Simulation summary

orthorhombic CdSb (Pbca), +1.5% isotropic strain within the (001) plane by PET-OMAD-S (machine-learned potential) -> volume 28.7 Å³ per atom [measured: unstrained CdSb (Pbca): volume = 28.46 Å³/atom (diffraction)]
hexagonal P8Sn3V3 (P-6), under 1 GPa by GGA-PBEsol -> net moment 0.09 μB per atom